Q: What does r2SCAN-L give for Pd6AgZn2 in Fmmm (remark: doubtful: it includes the strain energy of another functional's geometry)?
A: The heat of formation is -0.28 eV/atom.

Q: What does HSE06 hybrid DFT give for vanadium on the Ni site in rhombohedral LaNiO3 (12.5% V-doped)?
A: The net spin magnetisation per cell is 9 Bohr magnetons and the largest on-site spin moment is 1.683 Bohr magnetons.

Task: estimate the GGA-PBEsol result for a neutral Bi-on-Te antisite defect (site 1 of 2) in Sc8Bi3AsTe4 in R-3m (32 atoms per supercell, pure elements as reference).
Answer: E_f 0.99 eV

Task: estimate the PET-OMat-S (machine-learned potential) result for a neutral Zn monovacancy (site 2 of 4) in YSc3Zn8 in P3m1 (36 atoms per supercell, pure elements as reference).
Answer: E_f 1.63 eV

Q: What does r2SCAN meta-GGA give for a (10-10)-oriented Ti3MoAl2 surface in P-3m1 (15.4 Å slab)?
A: The γ_surf is 2.42 J/m2.

Task: estimate the r2SCAN meta-GGA result for Ca3Bi3As2PSe3 in Cm.
Answer: conduction-band effective mass 1.13 m0

Task: estimate the TM result for Co2Pd2PtMn4 in C2/m.
Answer: magnetic moment 1.91 μ_B/atom

Q: What does MS2 give for a neutral B monovacancy (site 3 of 4) in B3P2As in Pmm2 (24 atoms per supercell, pure elements as reference) (remark: doubtful: it includes the strain energy of another functional's geometry)?
A: The E_f is 3.46 eV.

Q: What does HSE06 hybrid DFT give for Ga on the Cu site in wurtzite-stannite Cu2HgSiS4 (on 1 of 8 sublattice sites)?
A: The computed maximum gap around the Fermi energy is 1.104 eV and the computed energy of the lowest unoccupied state relative to the highest occupied state is 0.000 eV.

Q: What does GGA-PBEsol give for Cu on the Mn site in Mn2Rh3Sb in P-3m1 (on 1 of 12 sublattice sites)?
A: The N(E) within ~0.4 eV of E_F is 0.569 states/eV per atom, the spin polarization ratio near the Fermi energy is -3.08 %, the net spin magnetisation per cell is 50.96 Bohr magnetons and the largest on-site spin moment is 3.801 Bohr magnetons.

Q: What does GGA-PBEsol give for Se on the Te site (3-fold site) in KHTe in P1 (25% Se-doped)?
A: The length of lattice vector a is 5.591 Å, the b is 5.476 Å, the length of lattice vector c is 5.968 Å and the ⟨d⟩ from the doped site to its 3 NNs is 2.910 Å.

Task: estimate the r2SCAN meta-GGA result for a (100)-oriented CoMnS3 surface in P2_1/m (17.0 Å slab) (remark: doubtful).
Answer: γ_surf 0.63 J/m2

Task: estimate the r2SCAN+rVV10 result for a (10-11)-oriented Cr2Pd2C surface in R-3m (9.6 Å slab).
Answer: computed bandgap 0.00 eV

Q: What does GGA-PBEsol give for a (100)-oriented TaNbPd surface in P4/nmm (6.5 Å slab)?
A: The N(E) within ~0.2 eV of E_F is 1.200 states/eV per atom.

Q: What does optB88-vdW give for Li2CaZrAs4 in P4mm?
A: The N(E) within ~0.4 eV of E_F is 0.272 states/eV per atom.

Task: estimate the HSE06 hybrid DFT result for a neutral Ga-on-Y antisite defect in YPt6Ga in P4/mmm (32-atom supercell).
Answer: N(E) within ~0.4 eV of E_F 0.474 states/eV per atom

Q: What does r2SCAN+SOC give for a (101)-oriented HfTa5Mo4 surface in P4/mmm (9.5 Å slab)?
A: The work function φ is 3.74 eV.

Task: estimate the HSE06 hybrid DFT result for KCuC2 in P4/mmm.
Answer: cell volume per atom 23.1 Å^3/atom
In the lab, KCuC2 (P42/mmc) shows a volume of 22.92 Å³/atom (diffraction).

Q: What does GGA-PBEsol give for Mg2Cu4SiGeS6Se2 in Cm?
A: The hole effective mass (harmonic mean over directions) is 0.471 m0 and the formation energy referenced to the Cm phases of MgCu2SiS3Se and MgCu2GeS3Se is 1.185 meV atom⁻¹.

Task: estimate the r2SCAN meta-GGA result for Cs2Cd2SnTe4 in C2/m.
Answer: hole effective mass (harmonic mean over directions) 0.841 m0

Q: What does HSE06 hybrid DFT give for vanadium on the Bi site (next to 3 S) in sulphotsumoite (Bi3Te2S) (on 1 of 18 sublattice sites) (remark: doubtful: it includes the strain energy of another functional's geometry)?
A: The substitution energy is -1.24 eV.

Task: estimate the r2SCAN meta-GGA result for In on the Pd site (6-fold site) in La6Pd13Zn4 in Im-3m (on 1 of 26 sublattice sites).
Answer: substitution energy 1.51 eV

Task: estimate the GGA-PBEsol result for the (11-20) surface of In3Cu2Co2Sb3 in P3m1 (6.2 Å film).
Answer: work function φ 4.21 eV

Task: estimate the r2SCAN+D3(BJ)-ATM result for a neutral S monovacancy (next to 1 Cd and 3 Zn) in CdZn2S3 in R3m (24-atom supercell).
Answer: computed maximum gap around the Fermi energy 1.724 eV and computed energy of the lowest unoccupied state relative to the highest occupied state 1.724 eV

Task: estimate the GGA-PBEsol result for Mn on the Cr site in Ti2CrIr in P4/mmm (12.5% Mn-doped) (remark: doubtful: the cells may be in different spin or electronic states, so their differences needn't come from the stated change).
Answer: spin polarization ratio near the Fermi energy -5.36 % and net spin magnetisation per cell 0.937 Bohr magnetons

Task: estimate the HSE06+D3(BJ) result for tellurium disulfide in C2.
Answer: computed maximum gap around the Fermi energy 1.888 eV and computed energy of the lowest unoccupied state relative to the highest occupied state 1.888 eV

Task: estimate the DFT-LDA result for a neutral Ti-on-Cr antisite defect in Ti2Cr2C3N in R-3m (32-atom supercell).
Answer: N(E) within ~0.4 eV of E_F 0.497 states/eV per atom

Q: What does HSE06 hybrid DFT give for a (10-10)-oriented Sr3PtGa3Ge2 surface in P-62m (18.6 Å slab)?
A: The computed bandgap is 0.00 eV.

Q: What does PET-OMat-S (machine-learned potential) give for a (001)-oriented TiPt2Zn2 surface in C2/m (8.8 Å slab)?
A: The γ_surf is 1.29 J/m2.

Q: What does r2SCAN meta-GGA give for Sb substituting for Ge in IrGe2 in Fm-3m (1 in 16)?
A: The N(E) within ~0.4 eV of E_F is 0.389 states/eV per atom.

Task: estimate the r2SCAN meta-GGA result for Zn on the B site in SrYBS4 in P2_1/m (on 1 of 4 sublattice sites).
Answer: substitution energy 0.67 eV

Q: What does SG4 give for Pb on the Mg site in BaCaMg in C2/m (on 1 of 12 sublattice sites) (remark: doubtful: the average over energy may be far from the value at the Fermi level itself, and can even change the other way)?
A: The N(E) within ~0.4 eV of E_F is 1.202 states/eV per atom.